Compound; Symmetry; experiment; Functional; Volume [Å^3/atom]
C28H26CuN4O6; P-1; -; r²SCAN+rVV10; 9.2
SrCuGa₄; #63; -; r2SCAN; 19.0
Tl₃Cd₂MnF₉; #164; -; r²SCAN+U; 16.5
Ba2PbB6O12; R-3c; -; r2SCAN; 13.4
TlBaCu₂Cl₆; #15; -; r²SCAN+U+rVV10; 28.0
Sr₃InP₃; #64; Sr3InP3 (Pnma): volume 27.47 Å³/atom (diffraction); r²SCAN+rVV10; 28.3
K₄As₂O₅; #8; -; r2SCAN; 19.3
Sc₂Zr₅In; #38; -; r2SCAN; 23.3
La₆As₅F; #12; -; r²SCAN+rVV10; 27.9
Ni₃Cu; #166; -; r2SCAN; 10.7
NaAlNpO5; C2/c; -; r2SCAN; 13.9
GdAu₂; #139; -; r2SCAN; 21.4